Computed values

Stillinger-Weber (force field) gives orthorhombic CdHgSSe (Pmm2) a volume of 26.4 Å³ per atom.

PET-OMAD-S (machine-learned potential) predicts that orthorhombic Hf3ZrN2 (Amm2) (-2% isotropic strain within the (001) plane) has a volume of 14.8 Å³ per atom.

SevenNet-l3i5 (machine-learned potential) gives monoclinic In3Li5O4 (Pm) (remark: doubtful: it relaxed to a cell whose proportions differ from the given one's by over 8%) a volume of 15.2 Å³ per atom.

DFT-PBE predicts that LaYFe2O6 (P4/mmm) has a volume of 11.2 Å³ per atom.

MACE-MPA-0 (machine-learned potential) predicts that monoclinic Ga3AlO6 (Cm) has a volume of 10.7 Å³ per atom.

MACE-MPA-0 (machine-learned potential) gives cubic PdCuPtSn (F-43m) (at p = 5 GPa) a volume of 15.6 Å³ per atom.

DFT-PBEsol gives Sn2CGe (P3m1) a volume of 21.7 Å³ per atom.

DFT-PBEsol predicts that trigonal Ga8NAs4Sb3 (P3m1) has a volume of 23.4 Å³ per atom.

SevenNet-0 (machine-learned potential) gives tetragonal TiZr2SiO8 (I-4) a volume of 10.6 Å³ per atom.

PET-OMat-S (machine-learned potential) gives hexagonal InGaSe3 (P63/mmc) a volume of 25.9 Å³ per atom.

When unstrained Si2N2O (Cmc21) is measured, the volume is 11.82 Å³/atom (diffraction). DFT-PBEsol predicts that orthorhombic Si2N2O (Cmc21) (+3.6% isotropic strain within the (010) plane) has a volume of 12.6 Å³ per atom.

MEAM (force field) predicts that tetragonal Fe3Co2Ni7 (P-4m2) (+1.2% isotropic strain within the (001) plane) has a volume of 11.4 Å³ per atom.

r2SCAN+D3(BJ) gives orthorhombic AgNSe2 (Imm2) a volume of 20.0 Å³ per atom.

PET-OMat-S (machine-learned potential) gives trigonal CrTi4NbN6 (P-3m1) (-0.5% strain applied along the [0001] axis) a volume of 9.7 Å³ per atom.

PET-MAD-S 1.6 (machine-learned potential) gives monoclinic Sn2Mo2N5F5 (Pm) a volume of 15.0 Å³ per atom.

PW91 gives trigonal TaSiC2 (P3m1) a volume of 12.4 Å³ per atom.

DFT-PBE gives monoclinic HfZrN2 (C2/m) (+2% strain applied along the [100] axis) a volume of 12.0 Å³ per atom.

DFT-PBEsol gives CoCu (P-6m2) (+2% uniaxial strain along [11-20]) a volume of 11.0 Å³ per atom.

PET-OMAD-S (machine-learned potential) predicts that hexagonal TaNbC2 (P-6) (-1% isotropic strain within the (10-10) plane) has a volume of 11.9 Å³ per atom.

rSCAN gives cubic NaLi7O4 (P-43m) a volume of 8.9 Å³ per atom.

DFT-PBEsol gives Cd2SSe (P3m1) a volume of 26.3 Å³ per atom.

DFT-PBEsol predicts that trigonal Sn3Ge2Si (P3m1) has a volume of 28.1 Å³ per atom.

PET-OMAD-S (machine-learned potential) gives rhombohedral ZrTi6N7 (R-3m) (at p = 5 GPa) a volume of 9.5 Å³ per atom.

PET-OMat-S (machine-learned potential) predicts that tetragonal CoNi3AgCd3 (P4mm) has a volume of 15.3 Å³ per atom.

DFT-PBE predicts that rhombohedral CrFeO3 (R3c) has a volume of 9.9 Å³ per atom.

MACE-MPA-0 (machine-learned potential) gives monoclinic Ta3WC4 (C2/m) (C2/m-ordered, unlike-pair fraction 46%) a volume of 11.0 Å³ per atom.

PET-MAD-S 1.6+D3(BJ) (machine-learned potential) predicts that WSSe (P-6m2) (-2.4% biaxial strain in the (0001) plane) has a volume of 18.6 Å³ per atom.

DFT (r2SCAN) gives monoclinic Hf2NbTi3C6 (C2/m) (-1.2% isotropic strain within the (001) plane) a volume of 10.9 Å³ per atom.

DFT-PBEsol gives Sc2LaAlO6 (R3) a volume of 11.4 Å³ per atom.

DFT (r2SCAN) gives Ba2AuSbS4 (Pmmm) a volume of 28.9 Å³ per atom.

DFT-PBEsol gives Mn2FePtNi4 (Pmm2) a volume of 11.4 Å³ per atom.

PET-OMat-S (machine-learned potential) gives ruthenarsenite (RuAs) (-1% strain applied along the [001] axis) a volume of 15.5 Å³ per atom.